First-principles data

Q: What does DFT-PBEsol give for PbBeS₂ (R-3m)?
A: The density of electronic states g(E) within roughly 0.2 eV on either side of the Fermi level is 0.090 states/eV per atom.

Q: What does DFT-PBE give for LiCoPO₄ (R-3) (remark: not the ground state)?
A: The highest spin moment of any atom is 2.557 μB.
In the lab, LiCoPO4 (olivine, Pnma) shows an ordered moment of 3.35 μB (for Co).

Q: What does DFT-PBE give for LaFe₄P₁₂ (Im-3) (-2.4% axial strain along [111] at fixed cross-section)?
A: The calculated bandgap is 0.00 eV.
Experiment gives unstrained LaFe4P12 (Im-3) a band gap of 0 eV (a metal, no gap).

Task: estimate the HSE06@PBE result for orthorhombic CaH₂ ((010) plane strained biaxially by -0.8%).
Answer: calculated bandgap 4.16 eV

Q: What does PET-OMat-S+D3(BJ) (machine-learned potential) give for BiSbSeTe₂ (R3m)?
A: The GH is 22.00 GPa, the VRH Young's modulus is 56.53 GPa, the elastic stiffness constant C11 is 81.97 GPa, the elastic stiffness constant C12 is 25.84 GPa, the elastic stiffness constant C13 is 32.99 GPa and the elastic stiffness constant C33 is 52.23 GPa.

Task: estimate the DFT (LDA) result for ScPb₃B₃ (R3m).
Answer: density of electronic states g(E) within roughly 0.2 eV on either side of the Fermi level 0.622 states/eV per atom

Task: estimate the DFT-PBEsol result for ordered Cd₀.₅Zn₀.₅O (P3m1) (-1% axial strain in the [0001] direction).
Answer: strain energy 0.532 meV atom⁻¹ and applied uniaxial stress (σ > 0 for tension) -1.118 GPa

Q: What does DFT-PBEsol give for Sr₃Pt₂O₇ (C2/m)?
A: The density is 7.890 g/cm^3, the average nearest-neighbor distance is 2.116 Å, the lattice parameter c is 10.64 Å, the cell angle beta (conventional cell) is 104.3 ° and the average of the 6 shortest interatomic distances from the Pt site is 2.014 Å.

Task: estimate the revPBE result for Li₂InSb (P4/mmm) ((001) plane strained biaxially by +1.6%) (remark: doubtful).
Answer: Fermi velocity averaged over the Fermi surface 9.558 10⁵ m/s

Q: What does rSCAN give for Hf₃NbN₄ (R-3m) (remark: doubtful: it includes the strain energy of another functional's geometry)?
A: The heat of formation is -1.79 eV per atom.

Task: estimate the DFT-PBE result for VNbO₄ (P-42₁m) (FM).
Answer: density of electronic states g(E) within roughly 0.4 eV on either side of the Fermi level 0.376 states/eV per atom, spin polarization near EF 87.93 % and highest spin moment of any atom 1.679 μB

Task: estimate the PET-OMat-S (machine-learned potential) result for Hg₂ZnS₂Se (P3m1) (-3% axial strain in the [1-100] direction).
Answer: minimum optical phonon frequency ω_min at the Γ point (imaginary modes negative) 24.38 cm-1

Task: estimate the rev-vdW-DF2 result for SnCl₃ (P-31m).
Answer: D(EF) 1.144 states/eV per atom

Task: estimate the rev-vdW-DF2 result for Bi4SeTe5 (Cm) (at 4 GPa).
Answer: atomic volume 29.9 Å³ per atom

Q: What does GW (G0W0@PBE) give for Si₃Ge₂Sn (Imm2)?
A: The calculated bandgap is 0.66 eV.

Q: What does WC give for face-centered cubic Au?
A: The bulk modulus is 167 GPa.
As measured, Au (Fm-3m) has a bulk modulus of 173.2 GPa (fcc, 293 K).

Q: What does DFT-PBEsol give for ordered Mg₀.₃₇₅Cd₀.₆₂₅ (P3m1) (+1.5% axial strain in the [1-100] direction)?
A: The density of electronic states g(E) within roughly 0.2 eV on either side of the Fermi level is 0.358 states/eV per atom and the applied uniaxial stress (σ > 0 for tension) is 0.671 GPa.

Task: estimate the WC result for D019 Ti₃Ga (P6₃/mmc) (remark: doubtful: it includes the strain energy of another functional's geometry).
Answer: heat of formation -0.35 eV per atom

Task: estimate the GFN1-xTB (tight binding) result for ordered Ge₀.₂₅Si₀.₇₅ (P3m1) (+1.6% axial strain in the [0001] direction).
Answer: atomic volume 22.8 Å³ per atom

Task: estimate the DFT-PBEsol result for La₂CoSnO₆ (Fm-3m) (at p = 10 GPa).
Answer: net magnetization 0.00 μB/atom

Task: estimate the rev-vdW-DF2 result for SnGeBi₂Te₅ (R3m) ((0001) plane strained biaxially by +2.4%).
Answer: lattice strain perpendicular to the (0001) planes -2.247 %

Task: estimate the DFT-PBEsol result for theta-TaN (+1.6% axial strain in the [1-100] direction) (remark: without LO-TO splitting).
Answer: highest optical phonon frequency at Γ 547 cm-1

Task: estimate the GFN1-xTB (tight binding) result for an isolated sheet of Ge.
Answer: density of electronic states g(E) within roughly 0.2 eV on either side of the Fermi level 0.080 states/eV per atom

Task: estimate the DFT-PBEsol result for a sheet of Ga2SeS.
Answer: calculated bandgap 2.29 eV

Q: What does DFT-PBE give for In₂Al₅As₅Sb₂ (R3m) ((0001) plane strained biaxially by +1%)?
A: The lattice strain perpendicular to the (0001) planes is -0.500 %.

Q: What does HSE06@PBE give for alpha-GeTe ((0001) plane strained biaxially by -1.6%)?
A: The calculated Eg^dir is 0.703 eV.

Q: What does PET-MAD-S 1.6 (machine-learned potential) give for TaWMo₂As₄ (Pmm2)?
A: The heat of formation is -0.24 eV per atom.

Q: What does DFT-PBE give for L12 Fe3Pt (Pm-3m)?
A: The atomic volume is 13.0 Å³ per atom.
When it is measured, the volume is 14.49 Å³/atom (diffraction).

Task: estimate the DFT-r2SCAN result for Sr₂NbTiO₆ (P4/mmm).
Answer: density of electronic states g(E) within roughly 0.2 eV on either side of the Fermi level 0.218 states/eV per atom

Q: What does DFT-HSE06 give for an isolated sheet of MgSc₂Se₄?
A: The ionization potential (IP) is 6.03 eV.

Task: estimate the PBE+U result for LaGdV2O6 (P4/mmm) (at 4 GPa) (remark: not the ground state).
Answer: highest spin moment of any atom 6.903 μB

Q: What does PBE+D3(BJ) give for Zn₃Sb₂ (Pn-3m) (at p = 1.5 GPa)?
A: The calculated bandgap is 0.00 eV.